HSE12 gives LaAu$_{3}$Al$_{3}$(010) [Pmmn] (10.6 Å film) a theoretical band gap of 0.00 eV. HSE06 gives Zr$_{4}$CoPt(101) [P4/mcc] (4.1 Å film) a theoretical band gap of 0.00 eV. TM gives ordered CaBiO$_{2}$I$_{0.25}$Br$_{0.5}$Cl$_{0.25}$ [P1] a theoretical band gap of 3.23 eV. r2SCAN+rVV10 gives NiCu$_{4}$(110) [I4/m] (4.0 Å film) a theoretical band gap of 0.00 eV. Experiment gives bulk Cu0.8Ni0.2 (alloy) a band gap of 0 eV (metallic, no gap). HSE06 predicts that IrRh$_{2}$Pt(10-10) [R-3m] (7.8 Å film) has a theoretical band gap of 0.00 eV. WC predicts that Cd$_{2}$SnS$_{2}$Se(11-20) [P3m1] (5.9 Å film) has a theoretical band gap of 0.00 eV. HISS predicts that a film, in (10-10) orientation, of Zr$_{6}$AlAs$_{2}$ (about 13 Å thick (on the ordered crystal's own axes), with Ti for the outermost Zr) has a theoretical band gap of 0.00 eV. TM gives ScPtIn$_{2}$(100) [I4/mmm] (11.2 Å film) a theoretical band gap of 0.00 eV. HSE06 predicts that ordered Mo$_{0.5}$W$_{0.5}$Se$_{3}$ [Amm2] has a theoretical band gap of 0.00 eV. HSE12s predicts that PtCu$_{2}$Al(110) [F-43m] (6.3 Å film) has a theoretical band gap of 0.00 eV. BEEF-vdW predicts that ordered Cd$_{0.8}$Zn$_{0.2}$S(100) [Imm2] (8.1 Å film) has a theoretical band gap of 1.84 eV. PBEsol predicts that Nb$_{2}$Se(100) [C2/m] (13.9 Å film) has a theoretical band gap of 0.00 eV. HSEsol+SOC gives a film, in (101) orientation, of BaMg (about 12 Å thick, with Sr for the outermost Ba) a theoretical band gap of 0.00 eV. HSE12s gives YSc$_{2}$S$_{3}$ [P-3m1] a theoretical band gap of 0.00 eV. HSE06 predicts that Hf$_{5}$Fe$_{4}$Al [P4/mmm] has a theoretical band gap of 0.00 eV. BEEF-vdW gives TiAgIn(001) [C2/m] (9.6 Å film) a theoretical band gap of 0.00 eV. HSE06 predicts that a film, in (001) orientation, of ZrIr$_{4}$Sn$_{6}$ (about 10 Å thick (on the ordered crystal's own axes), with Pb for the outermost Sn) has a theoretical band gap of 0.00 eV. r²SCAN gives the (010) surface of Cd2HgSe2Te [Cm] (6.6 Å film) a theoretical band gap of 1.54 eV. rev-vdW-DF2 gives Ti$_{2}$FePt [P4/mmm] a theoretical band gap of 0.00 eV. rev-vdW-DF2 gives Ca$_{4}$YSe$_{5}$(110) [I4/mmm] (11.6 Å film) a theoretical band gap of 0.00 eV. HSE06 predicts that Co$_{4}$NiCu(11-20) [P3m1] (7.4 Å film) has a theoretical band gap of 0.00 eV. sX-LDA predicts that ordered In$_{0.4}$Al$_{0.6}$P$_{0.8}$Sb$_{0.2}$(11-20) [R3m] (8.2 Å film) has a theoretical band gap of 1.34 eV. PBEsol predicts that SrCa$_{2}$O$_{3}$ [P-3m1] has a theoretical band gap of 3.37 eV. HSE06 predicts that Sr$_{5}$O$_{4}$ [I4/m] has a theoretical band gap of 0.56 eV. r²SCAN gives Sc$_{5}$PtAu$_{4}$(101) [P4/mmm] (6.6 Å film) a theoretical band gap of 0.00 eV. HSE06 gives CaHfV$_{2}$O$_{8}$(100) [I-4m2] (7.0 Å film) a theoretical band gap of 4.47 eV. HISS gives VIrGa(10-10) [P-62m] (6.2 Å film) a theoretical band gap of 0.00 eV. rev-vdW-DF2 predicts that YNiGa(010) [Pnma] (6.4 Å film) has a theoretical band gap of 0.00 eV. LDA predicts that a film, in (110) orientation, of HfAuAg (about 8 Å thick, with Cu for the outermost Ag) has a theoretical band gap of 0.00 eV. HSEsol gives ordered ScIn$_{0.8}$Ga$_{0.2}$ [P4/mmm] a theoretical band gap of 0.00 eV. HSE06 predicts that TaO$_{2}$(010) [P2$_{1}$/c] (4.8 Å film) has a theoretical band gap of 1.16 eV. Measurements on TaO2 (P42/mnm) find a band gap of 0.3 eV (film, spectroscopic ellipsometry). HSE06 predicts that a (100) film of ScTe4 (about 13 Å thick, with S for the outermost Te) has a theoretical band gap of 0.00 eV.